DFT results

In5P2Bi2Sb in No. 5 | DFT-r2SCAN | cell volume per atom 32.2 Å3/atom
Ir7Ag in No. 42 | DFT-PBEsol | cell volume per atom 14.4 Å3/atom
Cr2B in I4/mcm, +2% uniaxial strain along [001] | WC | cell volume per atom 9.3 Å3/atom [experimental value: unstrained Cr2B (I4/mcm): volume 9.67 Å³/atom (diffraction)]
Y2Ni4AlSi3 in No. 115, biaxial ε∥ = -0.8%, (001) plane | DFT-r2SCAN | cell volume per atom 14.9 Å3/atom
Sr3IrO6 in No. 225 | DFT-r2SCAN | cell volume per atom 15.3 Å3/atom
BaMg2P2 in I4/mmm | DFT-r2SCAN | cell volume per atom 24.0 Å3/atom
Pt3S2Se2Te2 in No. 156 | rev-vdW-DF2 | cell volume per atom 21.0 Å3/atom
NiPt3Se4 in No. 69 | DFT-r2SCAN | cell volume per atom 20.9 Å3/atom
UPd2Si2 in No. 139 | DFT-PBEsol | cell volume per atom 16.4 Å3/atom [experimental value: volume 17.67 Å³/atom (diffraction)]
Sc5AsS4 in Immm | MACE-MPA-0 (machine-learned potential) | cell volume per atom 18.2 Å3/atom
CdHg3S3Te in No. 160 | DFT (LDA) | cell volume per atom 27.0 Å3/atom
Ru2PtAl3 in No. 123, P = 10 GPa | DFT-PBEsol | cell volume per atom 12.9 Å3/atom